Computed values

r²SCAN run on MgCd2Te3 (No. 36), (110) face, film thickness 4.5 Å finished: valence band maximum below the vacuum level = 5.99 eV
rVV10 run on NbCl2BrI (No. 71), neutral missing Br atom (VBr), 30-atom supercell finished: total spin magnetic moment of the cell = 1 Bohr magnetons, largest local magnetic moment (spin contribution) = 0.616 Bohr magnetons
HLE17 run on In3AlN4 (Amm2), neutral In vacancy (site 2 of 2), 32-atom cell finished: total spin magnetic moment of the cell = 3.002 Bohr magnetons, largest local magnetic moment (spin contribution) = 0.658 Bohr magnetons
WC run on Cs2K2CdP2 (No. 166) finished: V/N = 39.2 Å³/atom
PBEsol run on ordered In0.25Al0.75Sb (No. 8), (010) face, film thickness 11.1 Å finished: valence band maximum below the vacuum level = 4.80 eV
HSE06 run on RbKNaSb (No. 216) finished: cell parameter a = 8.228 Å, ρ_calc = 3.212 g/cm³, mean nearest-neighbor separation = 3.563 Å, closest atom–atom distance = 3.563 Å
rMS-RPBEl run on TaNbCAs (No. 164), Ge atom occupying an As lattice site (GeAs), 1 of 8 replaced finished: density of electronic states g(E) within roughly 0.4 eV on either side of the Fermi level = 0.318 states/eV per atom
PBEsol run on Ca2Ti2SnO8 (No. 12) finished: formation energy per atom = -2.87 eV atom⁻¹
r2SCAN+rVV10 run on ZrPdSi (No. 62), Mn atom occupying a Pd lattice site (MnPd), 1 of 8 replaced (remark: doubtful: it includes the strain energy of another functional's geometry) finished: ΔE_sub = 0.94 eV
r²SCAN run on TiTaNb2Co8 (No. 156) (remark: doubtful) finished: density of electronic states g(E) within roughly 0.4 eV on either side of the Fermi level = 1.218 states/eV per atom, spin polarization around the Fermi energy = -19.62 %, largest local magnetic moment (spin contribution) = 1.748 Bohr magnetons
PBEsol run on BaYNO (No. 29), (110) face, film thickness 10.9 Å finished: valence band maximum below the vacuum level = 2.25 eV
PBEsol run on stannite-type copper cadmium tin sulfide finished: theoretical largest eigenvalue gap in the neighborhood of the Fermi level = 0.380 eV, theoretical energy gap between occupied and unoccupied states = 0.024 eV; vs lab value: band gap 1.45 eV
HSE06 run on Mn2Ga2Si (No. 164), (0001) face, film thickness 5.0 Å finished: total magnetic moment per atom = 1.52 Bohr magnetons per atom
PBEsol run on InAl4As3Sb2 (No. 5), (100) face, film thickness 14.1 Å finished: valence band maximum below the vacuum level = 5.00 eV
HISS run on BaMgO2 (P4/nmm), (100) surface, 5.9 Å film finished: valence band maximum below the vacuum level = 5.26 eV
rev-vdW-DF2 run on ordered Sb2S1.5Se1.5 (No. 26), atomically thin sheet, 1 ML (remark: doubtful) finished: electron affinity (EA) = 4.67 eV
PBEsol run on palladium sulfide (No. 131), Se atom occupying a S lattice site (SeS), doped with 12.5% selenium finished: theoretical energy gap between occupied and unoccupied states = 0.000 eV
HISS run on In2Ga2P3As, (11-20) film, about 10 Å thick (on the ordered crystal's own axes) finished: valence band maximum below the vacuum level = 5.75 eV
HSE06 run on Y3ScO6 (No. 148), Ag atom occupying an Y lattice site (AgY), 1 of 12 replaced finished: cell parameter a = 9.348 Å, unit-cell edge length c = 11.09 Å, average nearest-neighbor distance at the 6-coordinate dopant site = 2.285 Å, relative change in mean atomic volume = -0.183 %
PBEsol run on Ta2Ni5 (No. 72), (010) face, film thickness 10.9 Å finished: workfunction = 4.82 eV
BLYP run on Ge5SSe3Te (No. 160), (11-20) face, film thickness 4.0 Å finished: electron affinity (EA) = 3.57 eV
SevenNet-0 (machine-learned potential) run on MgIrZn (No. 74) finished: formation energy per atom = -0.36 eV atom⁻¹
rev-vdW-DF2 run on Sc3TaNb2C6 (C2/m), (010) surface, 9.5 Å film (remark: doubtful: it includes the strain energy of another functional's geometry) finished: surface formation energy = 3.25 J/m2
LDA run on Ba2LaRuO6 (No. 2) (remark: not the ground state; doubtful: the moment doesn't fit the electron count, so bands are partly filled on this k-mesh) finished: theoretical energy gap between occupied and unoccupied states = 0.000 eV